First-principles data

r2SCAN run on Ag2CdGeS4 in I-42m finished: calculated Eg = 0.96 eV; vs experiment: Ag2CdGeS4 (orthorhombic): band gap = 2.32 eV
HSE12s run on monoclinic Ca₂La₄CoNi₃ in Cm, +2% biaxial strain in the (001) plane finished: calculated Eg = 0.00 eV
PBEsol run on orthorhombic MgCu₂SiS₄ in Pmn2₁, -1.2% biaxial strain in the (010) plane finished: calculated Eg = 1.80 eV; vs experiment: unstrained MgCu2SiS4 (Pmn21): optical gap = 3.2 eV (at an unstated temperature, by diffuse reflectance)
HSE06 run on tetragonal TiPd₂Cd in P4/mmm finished: calculated Eg = 0.00 eV